Simulation summary

Task: estimate the DFT (PBEsol) result for 2H-carborundum (P6₃mc) (initially wurtzite).
Answer: heat of formation -0.25 eV atom⁻¹
Experiment gives SiC (phase not stated) a formation enthalpy of -15 kcal/mol (298 K).

Q: What does RPBE give for Si₂CGe (P3m1) ((0001) biaxial strain, ε_∥ = +3%, ε_⊥ = 0)?
A: The DOS near E_F (about ±0.4 eV) is 0.150 states/eV per atom.

Q: What does MACE-MPA-0 (machine-learned potential) give for Pd2Ni2GeSi3 (Pm) (-0.75% biaxial strain in the (010) plane)?
A: The volume is 13.8 Å^3/atom.

Task: estimate the SevenNet-l3i5 (machine-learned potential) result for NbTiN₂ (P6̄).
Answer: K_0 226 GPa

Q: What does WC give for NiCu₃ (Cmmm) (pressure: 1.5 GPa)?
A: The DOS near E_F (about ±0.2 eV) is 0.510 states/eV per atom and the mean Fermi speed is 5.467 10⁵ m/s.

Q: What does DFT (PBEsol) give for B8 aluminum monophosphide ((0001) biaxial strain, ε_∥ = +1%, ε_⊥ = 0)?
A: The wavenumber of the lowest-lying optical phonon at the Brillouin zone centre (negative if imaginary) is 176.8 1/cm.

Task: estimate the DFT (PBEsol) result for GeSi₂O₆ (C2) (-2.4% [001] uniaxial strain).
Answer: effective mass of electrons 0.53 m_0

Task: estimate the MACE-MPA-0 (machine-learned potential) result for Cd₄MnTe₅ (Imm2).
Answer: heat of formation -0.43 eV atom⁻¹

Q: What does DFT (PBEsol) give for a nanosheet of As₂S₃ (arsenious sulfide) (uniaxial strain of +1% in the sheet plane, transverse to the shortest primitive vector)?
A: The calculated minimum direct energy gap is 2.145 eV.

Q: What does mBJ give for SnGeSi2O8 (Imm2)?
A: The calculated minimum direct energy gap is 4.463 eV.

Q: What does DFT (PBEsol) give for InBP2 (R3m)?
A: The heat of formation is 0.14 eV atom⁻¹.

Q: What does MACE-MPA-0 (machine-learned potential) give for ordered IrGe₀.₂₅Si₀.₇₅ (R3)?
A: The volume is 13.6 Å^3/atom.

Task: estimate the DFT (PBEsol) result for Hg3Zn2SeTe4 (R3m) (-1% biaxial strain in the (0001) plane).
Answer: volume 30.3 Å^3/atom

Q: What does MACE-MPA-0+D3(BJ) (machine-learned potential) give for Sr₄Sb₂O (I4/mmm) (in the unit cell of Ba₄Sb₂O) (remark: without LO-TO splitting)?
A: The maximum zone-center phonon frequency (no LO-TO splitting) is 207 1/cm.

Task: estimate the DFT (PBEsol) result for LuGa2AlO6 (R3).
Answer: wavenumber of the lowest-lying optical phonon at the Brillouin zone centre (negative if imaginary) 139.1 1/cm, one-third of the trace of the high-frequency dielectric tensor 4.197, directionally averaged long-wavelength refractive index 2.049 and birefringence Δn (n_e − n_o) -0.040

Task: estimate the DFT (PBEsol) result for full-Heusler MnPd₂Ge.
Answer: wavenumber of the lowest-lying optical phonon at the Brillouin zone centre (negative if imaginary) 104.4 1/cm

Q: What does DFT (PBE) give for Ga₄B₃P₇ (Cm) (-1.5% [001] uniaxial strain)?
A: The largest Ga–ligand distance in the first coordination shell is 2.397 Å and the avg. transverse strain ε_T is 0.246 %.

Q: What does HSE06@PBE give for Zn₂In₂O₅ (P6₃/mmc)?
A: The calculated bandgap is 2.30 eV.
Experimentally, Zn2In2O5 (phase not stated) has a band gap of 2.9 eV (3.6e+20 carriers per cm³).

Q: What does non-SCC DFTB (tight binding) give for rutile-type silicon(IV) oxide (+4.5% [110] uniaxial strain)?
A: The volume is 7.7 Å^3/atom.
Experiment gives unstrained SiO2 (P42/mnm) a volume of 7.77 Å³/atom (diffraction).

Task: estimate the DFT (PBE) result for Cd2Sb2O7 (Fd-3m) (-3% biaxial strain in the (001) plane, other dimensions held).
Answer: average in-plane normal stress (+ tensile, − compressive) -12.50 GPa

Task: estimate the DFT (PBE) result for a nanosheet of CuCl (copper monochloride) (remark: without LO-TO splitting).
Answer: maximum zone-center phonon frequency (no LO-TO splitting) 216 1/cm

Task: estimate the PET-MAD-S 1.6 (machine-learned potential) result for HfRuP (P6̄2m) (under biaxial strain of -3% in the (112̄0) plane).
Answer: E(ε) − E(0) 29.82 meV atom⁻¹ and average in-plane normal stress (+ tensile, − compressive) -11.12 GPa

Task: estimate the HSE06 hybrid DFT result for TiTaO₄ (P4̄2₁m).
Answer: max. atomic spin moment m_s 0.856 Bohr magnetons

Task: estimate the PBE+U result for a nanosheet of NaF₂.
Answer: calculated bandgap 0.00 eV